Compound	Symmetry	System	Functional	Remark	Result	experimental value
(001) indium monotelluride surface	Fm-3m	film 9.2 angstroms in thickness	PBEsol	doubtful	surface energy 0.29 J/m2	-
O4 Pb1 Si1	Pmn21	-	PBE	doubtful: it includes the strain energy of another functional's geometry	energy of formation -1.35 eV/atom	-
(11-20) Ga1 In1 N2 surface	P3m1	film 6.7 angstroms in thickness	PBEsol	-	electron affinity 4.62 eV	-
MgZnO2	Cm	(010) surface, 5.0 Å film	HSE06@PBE	-	theoretical band gap 3.79 eV	MgZnO2 (alloy, P63mc): band gap 4.5 eV (film)